Calculated properties

crystal  symmetry  method  a-axis lattice constant [Å]  ρ$_{calc}$ [g/cm^3]  mean distance to the closest neighbouring atom [Å]  observed
Cs2SnI6  Fm-3m  DFT-r2SCAN  11.84  4.585  3.174  a = 11.653 Å (powder, diffraction)